With r2SCAN0, we obtain for chalcopyrite CuGaSe2 in I-42d (at 2 gigapascals) a calculated smallest direct gap of 2.374 eV. Measurements on CuGaSe2 (chalcopyrite, I-42d) at ambient pressure find a band gap of 1.63 eV (298 K).
Calculations on Mg2BeHgZn2Te6 in C2 (applied [100]–[010] shear of +2.25%) with DFT-HSE06 yield a calculated smallest direct gap of 2.039 eV.
With MS1, we obtain for CuAlTe2 in Pm (at 1.5 gigapascals) a calculated smallest direct gap of 0.851 eV. Measurements on CuAlTe2 (I-42d) at ambient pressure find a band gap of 2.06 eV.
With WC, we obtain for SrCaGe2Se4 in P2/m (-1.2% biaxial strain parallel to (001)) a calculated smallest direct gap of 1.325 eV.
With DFT-HSE06, we obtain for TlGeSbBr6 in P312 a calculated smallest direct gap of 2.800 eV.
Calculations on Bi2O2S in Pnnm with RS-DDH yield a calculated smallest direct gap of 1.980 eV.
Calculations on MgZnSn2As4 in I-4 (+1% biaxial strain in the (100) plane) with LC-ωPBE yield a calculated smallest direct gap of 5.372 eV, an energy relative to the unstrained cell of 1.529 meV/atom and a mean in-plane stress, positive in tension of 0.962 GPa.
With TASK, we obtain for Ba2SrP2O6 in C2/m (with the lattice vectors of Ba2SrB2O6) a calculated smallest direct gap of 1.043 eV.
With DFT-HSE06, we obtain for HfTiS4 in C2/c (with the lattice vectors of HfZrS4) a calculated smallest direct gap of 1.549 eV.
Calculations on Ga4AlAs3Sb2 in R3m (+2.4% biaxial strain in the (10-10) plane, other dimensions held) with HISS yield a calculated smallest direct gap of 0.430 eV, an energy relative to the unstrained cell of 15.19 meV/atom and a mean in-plane stress, positive in tension of 3.863 GPa.
Calculations on Ba2AlNbO6 in Fm-3m with DD-RSH-CAM yield a calculated smallest direct gap of 5.675 eV.
Calculations on RaAuSeF in P4/nmm (-1.5% biaxial strain in the (110) plane, other dimensions held) with B1WC yield a calculated smallest direct gap of 1.158 eV.
With DFT-r2SCAN, we obtain for Rb3Ag3Sb2 in R-3m a calculated smallest direct gap of 1.650 eV.
Calculations on Ga4Al3PAs6 in R3m with DFT-HSE06 yield a calculated smallest direct gap of 1.801 eV.
Calculations on RbBeSb in P-6m2 (on the lattice of KBeSb) with DFT-HSE06 yield a calculated smallest direct gap of 2.001 eV.
Calculations on CsRbTe in P4/nmm with RS-DDH yield a calculated smallest direct gap of 3.580 eV.
Calculations on LaAuO2 in R-3m (+1% biaxial strain in the (0001) plane) with TASK yield a calculated smallest direct gap of 3.738 eV.
Calculations on fluorite-type BaF2 (-2% biaxial strain parallel to (001)) with PBE0 yield a calculated smallest direct gap of 9.828 eV. As measured, unstrained BaF2 (Fm-3m) has a smallest direct gap of 11.0 eV (far-UV reflectance).
Calculations on Al2BP3 in P3m1 (+1% [0001] uniaxial strain) with DFT-HSE06 yield a calculated smallest direct gap of 2.147 eV.
Calculations on Ca2CdSO6 in R-3 with DFT-HSE06 yield a calculated smallest direct gap of 4.051 eV.
With HISS, we obtain for ferroelectric LiTaO3 in R3c a calculated smallest direct gap of 6.282 eV. In experiments on it, the smallest direct gap is 4.9 eV (298 K).
Calculations on Cs2BaMg2S4 in C2/m with DD-RSH-CAM yield a calculated smallest direct gap of 4.604 eV.
Calculations on Ta4Rh4Ga2BiSb in I-4 with DFT-HSE06 yield a calculated smallest direct gap of 1.413 eV.
Calculations on Ba2BiTaO6 in C2/m (+1% [001] uniaxial strain) with DFT-HSE06 yield a calculated smallest direct gap of 3.514 eV. Experimentally, Ba2BiTaO6 (R-3) has a band gap of 3.2 eV (film, 40 nm, optical absorption).
Calculations on Mg2HfO4 in Pbam with SCAN0 yield a calculated smallest direct gap of 7.050 eV.
With DD-PBE0, we obtain for Ba2AsPS6 in R3 a calculated smallest direct gap of 3.007 eV.
Calculations on Mg5SSeTe3 in R3m (+0.8% uniaxial strain along [0001]) with DFT (LDA) yield a calculated smallest direct gap of 1.352 eV.
With rSCAN, we obtain for Cu2SiS3 in Imm2 (with the lattice vectors of Cu2GeS3) a calculated smallest direct gap of 0.274 eV. As measured, unstrained Cu2SiS3 (Cc) has a band gap of 2.56 eV (powder).
Calculations on CdZn3Se4 in R3m (+1.2% biaxial strain parallel to (11-20)) with DFT-PBEsol yield a calculated smallest direct gap of 0.657 eV. Experiment gives CdZn3Se4 (alloy, F-43m) a band gap of 2.46 eV (film, 15 K, photoluminescence).
Calculations on M-YTaO4 in C2/c (at 1.5 gigapascals) with DFT-HSE06 yield a calculated smallest direct gap of 5.906 eV. Experimentally, YTaO4 (C2/c) at ambient pressure has a band gap of 5.0 eV (transmittance).
With LMBJ, we obtain for w-BN in P63mc (+2.4% uniaxial strain along [1-100], other dimensions held) a calculated smallest direct gap of 9.192 eV. Experiment gives BN (hexagonal (h-BN), P63/mmc) a smallest direct gap of 6.45 eV (film, doped, 300 K, photocurrent excitation spectroscopy).
With DFT-HSE06, we obtain for NaAlSe2 in C2 (+2.4% [010] uniaxial strain) a calculated smallest direct gap of 3.756 eV.